1. rhombohedral CdPbSe2 (R3m), P replacing Se (P_{Se}) (3-fold site), 1-in-14 replacement: rVV10 (remark: doubtful) substitutional energy 2.06 eV
2. Co2Pd3Ni2 (R3m): r2SCAN formation energy from the elements 0.07 eV per atom
3. InGaTe5 (Cmc21): rev-vdW-DF2 formation energy from the elements -0.20 eV per atom
4. tetragonal Cu2MgSiSe4 (I-42m): r2SCAN hole effective mass m_h* harmonically averaged over directions 0.441 m₀
5. Ti3NTe (Cmcm), W substituting for Ti (site 2 of 2), 1 in 18: HSE06 mean density of states in a window of roughly ±0.4 eV centred on E_F 0.450 states/eV per atom
6. monoclinic AgFrF5 (C2/m), (100)-oriented surface, 4.4 Å thick: r2SCAN work function 8.42 eV
7. trigonal La2Ag2SiSn (P3m1): SG4 (remark: doubtful: it includes the strain energy of another functional's geometry) formation energy from the elements -0.63 eV per atom
8. monoclinic Cd4MgSe5 (Cm), (010)-oriented surface, 8.6 Å thick: r2SCAN+D4 computed E_g^dir 2.051 eV
9. rhombohedral CuAg3 (R-3m): PET-OMat-S (machine-learned potential) lowest zone-centre optic mode frequency (negative when imaginary) 50.33 1/cm
10. trigonal Al2Ta5TiC4 (P-3m1), Zr replacing Ta (Zr_{Ta}) (site 2 of 3), 1-in-20 replacement: r2SCAN-L (remark: doubtful: it includes the strain energy of another functional's geometry) substitutional energy -0.31 eV
11. orthorhombic Pt5W (Cmmm), neutral missing Pt atom (v_{Pt}) (site 2 of 3), periodic cell with 36 atoms: MS0 mean density of states in a window of roughly ±0.4 eV centred on E_F 0.832 states/eV per atom
12. HgCdSTe (R3m), neutral Cd-on-Hg antisite, 28-atom cell, from the pure elements: r2SCAN energy of formation -1.04 eV
13. tetragonal Ti2ZrHfN4 (P4mm), (110)-oriented surface, 4.4 Å thick: HSE06 (remark: doubtful: it includes the strain energy of another functional's geometry) surface energy γ 1.47 J/m²
14. CuAu-ordered copper indium disulfide (P-4m2), Mn replacing Cu (Mn_{Cu}), 1-in-8 replacement: B1WC (remark: doubtful: the moment doesn't fit the electron count, so bands are partly filled on this k-mesh) computed max. energy gap near E_F 0.635 eV, computed energy of the lowest unoccupied state relative to the highest occupied state 0.000 eV, total spin magnetic moment of the cell 4.75 μ_B, maximum local spin moment 4.287 μ_B; vs experiment: undoped CuInS2 (chalcopyrite, I-42d): band gap = 1.53 eV
15. monoclinic Nb2NiS6 (C2/m): rVV10 formation energy from the elements -0.95 eV per atom
16. GaAl5P6 (R3), neutral Ga vacancy, 48-atom cell: TASK total spin magnetic moment of the cell 2.986 μ_B, maximum local spin moment 0.319 μ_B
17. CaLaZn (I4mm), (100) surface, 7.2 Å film: r2SCAN surface energy γ 0.86 J/m²
18. monoclinic SnSiS2Te2 (P2_1): HSE06+D3(BJ) median optical transition energy 5.572 eV
19. cubic CoRuHfSc (F-43m): r2SCAN+rVV10 mean density of states in a window of roughly ±0.2 eV centred on E_F 0.351 states/eV per atom, Fermi velocity averaged over the Fermi surface 3.877 10⁵ m/s
20. monoclinic Ir3Ru2NiBa3Sb4As2 (C2): BEEF-vdW computed band gap 0.00 eV
21. tetragonal AlAg3Cu2Co2 (P4mm): PBEsol volume 13.5 Å^3/atom
22. tetragonal Pt2CoZr (I4/mmm), (100)-oriented surface, 7.8 Å thick: r2SCAN+rVV10 surface energy γ 2.68 J/m²
23. post-perovskite magnesium metagermanate, Co replacing Mg (Co_{Mg}), 1-in-6 replacement: DD-PBE0 computed max. energy gap near E_F 5.116 eV, computed energy of the lowest unoccupied state relative to the highest occupied state 5.116 eV, total spin magnetic moment of the cell 3 μ_B, maximum local spin moment 2.670 μ_B; vs experiment: undoped MgGeO3 (Pbca): optical gap = 5.68 eV (polycrystal, 295 K, diffuse reflectance)
24. monoclinic Mo2N3 (Cm), (010)-oriented surface, 4.3 Å thick: PBEsol+DMFT maximum PM-phase persistent d-shell moment 0.164 μ_B, max. instantaneous d moment 1.720 μ_B, quasiparticle mass enhancement factor m*/m_b 1.155
25. cubic VHf3N4 (Pm-3m): LDA (remark: not the ground state; doubtful: it includes the strain energy of another functional's geometry) formation energy from the elements -1.93 eV per atom
26. Al7P2As5 (I-4m2), neutral Al-on-As antisite (site 2 of 3), 70-atom cell, from the pure elements: MACE-MPA-0 (machine-learned potential) energy of formation 2.58 eV
27. hexagonal GaZr3Hf3Sb2 (P-62m): PET-OMat-S (machine-learned potential) Voigt–Reuss–Hill shear modulus 61.53 GPa, aggregate Young's modulus Y (VRH) 156.5 GPa, elastic constant C11 202.8 GPa, elastic constant C12 81.40 GPa, elastic constant C13 75.04 GPa, elastic constant C33 166.5 GPa
28. orthorhombic Bi4Zr3Hf (Pmmn): BEEF-vdW mean density of states in a window of roughly ±0.4 eV centred on E_F 0.606 states/eV per atom
29. monoclinic cesium tetrafluoroantimonate (C2), O replacing F (O_{F}) (1-fold site), 1-in-16 replacement: HSE06 computed max. energy gap near E_F 2.527 eV, computed energy of the lowest unoccupied state relative to the highest occupied state 2.216 eV, total spin magnetic moment of the cell 1 μ_B, maximum local spin moment 0.188 μ_B
30. rhombohedral AgAu2PdCa4 (R-3m): PBEsol volume 22.6 Å^3/atom
31. hexagonal Al3PdZr2 (P6_3/mmc), Au replacing Pd (Au_{Pd}), 1-in-6 replacement: HSE06 mean density of states in a window of roughly ±0.4 eV centred on E_F 0.652 states/eV per atom
32. rhombohedral NiIrGe2Si2 (R-3m), As replacing Ge (As_{Ge}), 1-in-8 replacement: LDA mean density of states in a window of roughly ±0.4 eV centred on E_F 0.313 states/eV per atom